Calculated properties

With M06-SX, we obtain for SrCuSn (space group P6₃/mmc) a density of states within about 0.2 eV of the Fermi energy of 0.445 states/eV per atom.

With optB86b-vdW, we obtain for ZrPd₂Mg (space group P6₃/mmc) a mean atomic volume of 17.8 Å^3/atom.

Calculations on BiAsSe₃ (space group R3m) with TASK yield a hole effective mass (harmonic mean over directions) of 0.489 m_e.

Calculations on LiHSe (lithium hydroselenide) (space group Ama2) with PET-MAD-S 1.6 (machine-learned potential) yield an enthalpy of formation of -0.72 eV per atom.

Calculations on LuMo5 (space group P4/mmm) with optB88-vdW yield a density of states within about 0.2 eV of the Fermi energy of 0.788 states/eV per atom.

With PBEsol on HSE06 bands + SOC, we obtain for LiNbRhTl (space group F-43m) (remark: doubtful: the result may have an error that comes from the set-up or the analysis) a direction-averaged hole drift mobility at 300 K of 318.5 cm²/Vs.

Calculations on 3R-silver gallate (5 GPa) with PBEsol on HSE06 bands + SOC yield a mean mobility of electrons over crystal directions at 300 K of 225.1 cm²/Vs, an in-plane (basal) electron mobility at 300 K of 170.1 cm²/Vs, a c-axis electron mobility at 300 K of 335.0 cm²/Vs, a direction-averaged hole drift mobility at 300 K of 33.42 cm²/Vs, a hole mobility in the ab plane at 300 K of 33.92 cm²/Vs and a hole mobility parallel to c at T = 300 K of 32.41 cm²/Vs.

With DFT (LDA), we obtain for ordered Fe₂Al₀.₅Ga₀.₅B₂ (space group C2/m) a magnetization M of 0.55 μB per atom.

With DFT (LDA), we obtain for NbSn₃S₂Se₆ (space group P3m1) (remark: doubtful: it relaxed to a cell whose proportions differ from the given one's by over 8%) a mean atomic volume of 22.0 Å^3/atom.

With DFT (r2SCAN), we obtain for Mg2Hg2Se3Te (space group P3m1) (+1% biaxial strain in the (0001) plane) (remark: without LO-TO splitting) a top zone-centre optical mode of 303 cm-1.

With hybrid DFT (HSE06), we obtain for CoFBr (space group P2₁/m) (remark: doubtful: it includes the strain energy of another functional's geometry) an enthalpy of formation of -1.76 eV per atom.

In experiments on unstrained SnS2 (CdI2 type, P-3m1), the band gap is 2.21 eV (indirect, optical absorption). With TASK, we obtain for 1T-stannic sulfide (-1.5% (0001) biaxial strain) a calculated band gap of 2.30 eV.

Measurements on IrO2 (P42/mnm) find a resistivity of 28 μΩ cm (rutile, single crystal, in the basal plane, 300 K, resistivity) and a resistivity of 49 μΩ cm (rutile, single crystal, along c, 300 K, resistivity). Calculations on rutile-type iridium(IV) oxide with DFT (r2SCAN) yield a phonon contribution to the basal-plane electrical resistivity at 300 K of 7.353 μΩ-cm, a phonon-limited electrical resistivity ρ_c at 300 K of 12.25 μΩ-cm, an electron-phonon coupling parameter of 0.166 and an electronic MFP λ_e (T = 300 K) of 15.54 nm.

With DFT (r2SCAN), we obtain for Nb₃Mo₃Pt₂ (space group R32) an enthalpy of formation of -0.31 eV per atom.

With DFT (PBEsol), we obtain for K₃BiSe₄ (space group C2/m) (at the lattice parameters of Ag₃BiSe₄) (remark: without LO-TO splitting) a top zone-centre optical mode of 341 cm-1.

Calculations on PdAu2In (space group P4/mmm) with DFT (r2SCAN) yield a density of states within about 0.2 eV of the Fermi energy of 0.400 states/eV per atom, an average Fermi velocity of 7.557 10⁵ m/s, an isotropic shear modulus μ (Hill approximation) of 27.11 GPa, an aggregate Young's modulus Y (VRH) of 76.51 GPa, a second-order elastic constant C11 of 167.6 GPa and a second-order elastic constant C12 of 126.8 GPa.

Calculations on CaPdAl6 (space group P4/mmm) with DFT (PBEsol) yield a second-order elastic constant C33 of 124.0 GPa, a second-order elastic constant C44 of 42.73 GPa, an isotropic Poisson ratio (VRH) of 0.295, a v_L (polycrystal) of 6.230 km/s, an isotropic aggregate V_S of 3.357 km/s and an elastic Debye temperature θ_D of 417.6 K.

Calculations on ordered Zn₀.₅Hg₀.₅Se₀.₅S₀.₂₅Te₀.₂₅ (space group Pm) with r2SCAN+D4 (remark: doubtful: it includes the strain energy of another functional's geometry) yield an enthalpy of formation of -0.47 eV per atom.

With SG4, we obtain for TiVMoCu (space group F-43m) (remark: without LO-TO splitting) a top zone-centre optical mode of 259 cm-1.

With HSEsol+SOC, we obtain for ordered GeS₀.₂Se₀.₆Te₀.₂ (space group R3m) (6 GPa) a calculated lowest direct bandgap of 0.243 eV.

With hybrid DFT (HSE06), we obtain for FeNbO₄ (ferric niobate) (space group Pnc2) (at the lattice parameters of ScNbO₄) a lowest zone-centre optic mode frequency (negative when imaginary) of 77.21 cm-1.

With B1WC, we obtain for Ba2PtO4 (space group Cmmm) a calculated lowest direct bandgap of 2.041 eV.

Calculations on NaAsF₆ (sodium hexafluoroarsenate(V)) (space group R-3) with DFT (PBEsol) yield a lowest zone-centre optic mode frequency (negative when imaginary) of 70.41 cm-1.

Measurements on unstrained MgGeO3 (Pbca) find an optical gap of 5.68 eV (polycrystal, 295 K, diffuse reflectance). With hybrid DFT (HSE06), we obtain for ilmenite-type magnesium metagermanate (-1.5% (10-10) biaxial strain) a calculated band gap of 6.16 eV.

With hybrid DFT (HSE06), we obtain for AgCuF₆ (space group P312) (+2.4% shear, axes [11-20] and [1-100]) a calculated band gap of 2.25 eV.

With DFT (PBEsol), we obtain for GaPSSe₃ (space group P1) (remark: without LO-TO splitting) a top zone-centre optical mode of 501 cm-1.

With DFT (PBEsol), we obtain for Ca5Mg3Si4 (space group P-43m) an effective mass of electrons of 0.45 m_e.

Calculations on Ru₂PtNi (space group Pmmm) with PET-OMAD-S (machine-learned potential) yield a bulk modulus B of 286 GPa.

With hybrid DFT (HSE06), we obtain for CaAg2Se2 (space group I4/mmm) an onset of the high-absorption region (α ≥ 10/μm) of 2.313 eV, a reflectivity at 589 nm of 28.57 %, a refractive index at a wavelength of 589 nm of 3.260, a 589 nm extinction coefficient of 0.328, a refractive index at a wavelength of 193 nm of 1.835 and a 193 nm extinction coefficient of 1.709.

With DFT (r2SCAN), we obtain for ordered Hf₀.₅Ti₀.₅Sn₂ (space group I422) a mean atomic volume of 24.6 Å^3/atom.

Calculations on Hf3Cu (space group P4/mmm) (on the lattice of Hf3Pd) with hybrid DFT (HSE06) yield a calculated band gap of 0.00 eV.

Calculations on HfZrPtS₆ (space group P3m1) (+1.5% (0001) biaxial strain) with r2SCAN+D3(BJ) yield a strain perpendicular to the (0001) plane of -1.025 %.